DFT results

When tetragonal LiZnAsS<sub>4</sub> in I-4 is calculated with HSE06, the calculated minimum direct band gap is 3.36 eV. We ran r2SCAN on orthorhombic Pr<sub>7</sub>In<sub>3</sub>O<sub>2</sub> in Cmmm and found that its shear elastic modulus is 35 GPa and its Young's modulus is 90 GPa. When Sr2CuO3 in Immm is calculated with r2SCAN+U, the cell volume per atom is 14 Å3/atom. In the lab, it shows a volume of 14.54 Å³/atom (diffraction). When orthorhombic BaFeO<sub>4</sub> in Pnma (element: O, face: (0 0 1)) is calculated with r2SCAN+U, the energy to create one oxygen vacancy on a crystal facet is 0.49 eV. We ran HSEsol on monoclinic CuMg<sub>30</sub>BSe<sub>32</sub> in C2 and found that its ρ<sub>calc</sub> is 3.42 g cm⁻³ and its decomposition energy (negative if stable) is 52 meV atom⁻¹. When PbCu2SiS4 in Pmn21 is calculated with HSE06, the magnetic moment per atom is 0.0 Bohr magnetons per atom. When the (10-11) surface of K2MgMo3O8 in R3m is calculated with r2SCAN, the surface energy γ is 1.3 J m-2. We ran r2SCAN on NdCuGe in P63/mmc and found that its D(E<sub>F</sub>) is 0.32 per eV per atom.